## tetragonal Ti<sub>3</sub>Pt<sub>5</sub> in P4/mmm
GGA-PBEsol results
volume per atom: 15.3 Å³/atom
measured: Ti3Pt5 (Ibam): volume = 15.21 Å³/atom (diffraction)

## monoclinic ordered WSTe<sub>0.25</sub>Se<sub>0.75</sub> in Cm
PET-MAD-S 1.6+D3(BJ) (machine-learned potential) results
volume per atom: 19.8 Å³/atom

## tetragonal IrInO<sub>4</sub> in I4<sub>1</sub>md
GGA-PBEsol results
volume per atom: 11.7 Å³/atom

## Mg2Al2Se5 in P-3m1
r2SCAN+D3(BJ) results
volume per atom: 22.9 Å³/atom